Calculations on Li2PtH6 in Fm-3m with PBEsol yield a polycrystalline Poisson's ratio ν (Hill average) of 0.195, a polycrystalline P-wave velocity of 3.787 km/s, a transverse sound velocity vt of the polycrystalline aggregate of 2.331 km/s and a θD from elastic constants of 383.6 K.

Calculations on Sr2NiPtO6 in P-3m1 with LDA+U (remark: doubtful) yield an orientationally averaged effective hole mass (harmonic average) of 2.912 mₑ.

Calculations on BaSc2Te4O12 in P-1 with mBEEF yield a theoretical energy gap of 4.1 eV.

Calculations on cubic V3Pt in Pm-3m with PBEsol+SOC yield a theoretical energy gap of 0.0 eV. When V3Pt (Pm-3n) is measured, the band gap is 0 eV (a metal, no gap).

Calculations on orthorhombic Ta3B4 in Immm (-0.75% uniaxial strain along [001]) with PBEsol yield a volume of 10 A^3/atom. Experiment gives unstrained Ta3B4 (Immm) a volume of 10.30 Å³/atom (diffraction).

With r2SCAN+rVV10, we obtain for tetragonal CrAl3 in I4/mmm a net magnetization of 0.0 μB per atom.

With rVV10, we obtain for triclinic C6H9N5Pd in P-1 a volume of 10 A^3/atom. In the lab, it shows a volume of 10.02 Å³/atom (150 K, diffraction).

With MACE-MPA-0 (machine-learned potential), we obtain for orthorhombic Fe2PtNi9 in Cmmm (-1.5% uniaxial strain along [001]) an energy relative to the unstrained structure of 1.186 meV per atom and a uniaxial tensile stress (negative in compression) of -2.168 GPa.

Calculations on Nb2PtNi in P21/m with mBEEF (remark: doubtful: it includes the strain energy of another functional's geometry) yield a formation energy of -0.5 eV atom⁻¹.

With SevenNet-l3i5 (machine-learned potential), we obtain for tetragonal Pb2PtO2F2 in I4/mmm a compression modulus of 95 GPa.

With r2SCAN, we obtain for monoclinic Mg2Nb2O7 in C2/m a strong-absorption onset (α = 10 μm⁻¹) of 4.495 eV, a reflectance at 589 nm of 11.47 %, a n at 589 nm of 2.025, a k at 589 nm of 0.000, a n at 193 nm of 2.128 and a k at 193 nm of 0.653.

Calculations on Pd3Cu3Sn2 in Pmmm with rev-vdW-DF2 (remark: doubtful: it includes the strain energy of another functional's geometry) yield a formation energy of -0.3 eV atom⁻¹.

With PBEsol, we obtain for tetragonal Pt6NiBi in P4/mmm (remark: without LO-TO splitting) a highest optical phonon frequency at Γ of 196 cm-1.

With r2SCAN, we obtain for Cs2ScBr5 in P4/mmm a c33 of 43.10 GPa, a c44 of 5.53 GPa, a polycrystalline Poisson's ratio ν (Hill average) of 0.259, a polycrystalline P-wave velocity of 2.330 km/s, a transverse sound velocity vt of the polycrystalline aggregate of 1.328 km/s and a θD from elastic constants of 127.5 K.

With HSE06, we obtain for monoclinic NaNi2In2 in C2/m a volume of 20 A^3/atom.

Calculations on rhombohedral Ca4CdSn2 in R-3m with MS1 yield a density of states within about 0.2 eV of the Fermi energy of 0.163 states/eV per atom.